GLLB-SC run on TiHfO4 (space group Cmmm) finished: electron band mass = 1.21 m_e
rev-vdW-DF2 run on eta-Hf3N2, biaxially strained by -2% in the (0001) plane finished: average DOS within approximately ±0.2 eV of the Fermi level = 0.333 states/eV per atom, ΔE vs. the undeformed cell = 16.31 meV/atom, mean in-plane stress σ_∥ (positive = tensile) = -9.655 GPa
GW (G₀W₀@LDA) run on rock-salt PbSe finished: calculated lowest direct bandgap = 0.294 eV [expt.: smallest direct gap = 0.29 eV (rocksalt, 300 K, direct)]
revTPSS run on Si2GeC (space group P1) finished: average DOS within approximately ±0.4 eV of the Fermi level = 0.075 states/eV per atom
GGA-PBE run on Ag2S (space group Pn-3m) finished: calculated lowest direct bandgap = 1.418 eV [expt.: Ag2S (α, P21/c): band gap = 0.9 eV (bulk, approximate value)]
PBE0@PBE run on Ge2STe (space group Cm), -2.25% biaxial strain parallel to (100), zero out-of-plane strain (remark: doubtful: the step to a band edge, which was taken from another method's bands, may not hold here) finished: calculated electronic band gap = 1.0 eV
r²SCAN run on NiSi (space group Pmmn) finished: bulk elastic modulus = 185 GPa [expt.: bulk modulus = 162 GPa (powder, 300 K, diamond anvil cell XRD to 44 GPa)]
GFN1-xTB (tight binding) run on WMoSe4 (space group P-6m2), biaxially strained by +2.25% in the (0001) plane finished: lowest zone-centre optic mode frequency (negative when imaginary) = 17.44 cm⁻¹
LDA run on matlockite-type BaFCl (space group P4/nmm) finished: electron band mass = 0.51 m_e
PBE+D3(BJ) run on Al4TeSe2S (space group P3), biaxially strained by +1% in the (0001) plane finished: electron band mass = 0.47 m_e
PET-OMat-S (machine-learned potential) run on KSbF6 (space group P42/mcm) finished: average volume per atom = 18 Å³ per atom
GGA-PBE run on NbReSe4 (space group P-6m2) (remark: doubtful: it includes the strain energy of another functional's geometry) finished: ΔH_f = -0.5 eV per atom
GGA-PBEsol run on W2TeS6O3 (space group Cmmm) finished: average DOS within approximately ±0.4 eV of the Fermi level = 0.461 states/eV per atom
mBJ run on CuBiO2 (space group P3m1) finished: calculated lowest direct bandgap = 1.090 eV
r2SCAN+D3(BJ) run on CuSn2ZnO4 (space group P4/nmm) (remark: doubtful) finished: largest atomic spin magnetic moment = 0.220 Bohr magnetons
PBE+D3(BJ) run on Sb2Te3 (space group Pnma) finished: bulk elastic modulus = 28 GPa [expt.: Sb2Te3 (R-3m): bulk modulus = 40 GPa (equation of state with B' = 4.0)]
GGA-PBE run on HfZr2Ti2N5 (space group Immm), biaxially strained by +1% in the (001) plane finished: average DOS within approximately ±0.2 eV of the Fermi level = 0.388 states/eV per atom
SevenNet-l3i5 (machine-learned potential) run on LaLuIn2O6 (space group I-42m) finished: lowest zone-centre optic mode frequency (negative when imaginary) = -246.3 cm⁻¹
GGA-PBE run on cubic InP (space group F-43m) finished: Hill-averaged Poisson ratio = 0.277, empirically predicted hardness H_V = 4.678 GPa, polycrystalline longitudinal sound velocity = 4.694 km/s, polycrystalline shear wave velocity = 2.606 km/s, Debye temperature (elastic) = 289.7 K [expt.: Poisson's ratio = 0.36, microindentation hardness = 4.1 GPa, longitudinal speed of sound = 5.13 km/s (zincblende, 300 K), transverse speed of sound = 3.1 km/s (zincblende, 300 K), Debye temperature = 321 K]
PET-MAD-S 1.6+D3(BJ) (machine-learned potential) run on In2Ga2S3Se (space group P3m1), biaxially strained by +0.5% in the (0001) plane finished: ΔE vs. the undeformed cell = 0.432 meV/atom, mean in-plane stress σ_∥ (positive = tensile) = 0.560 GPa
HSE run on FeCuIr4Se8 (space group F-43m), +1% [001] uniaxial strain (remark: not the ground state) finished: largest atomic spin magnetic moment = 3.708 Bohr magnetons
GGA-PBE run on PtNi3Ge4 (space group Pmc21), +4.5% [100] uniaxial strain finished: average DOS within approximately ±0.4 eV of the Fermi level = 0.308 states/eV per atom
GGA-PBE run on Zn2STe (space group P3m1), P3m1 ordered phase, 25% dissimilar pairs finished: average volume per atom = 25 Å³ per atom
GGA-PBE run on ScInN2 (space group C2/c) finished: ΔH_f = -0.8 eV per atom